CuHgSBr (Pbam): theory against experiment

Volume
- calculated, DFT (r2SCAN): 23.74 Å³/atom
- measured: 23.74 Å³/atom (diffraction)
- measured: 23.72 Å³/atom (diffraction)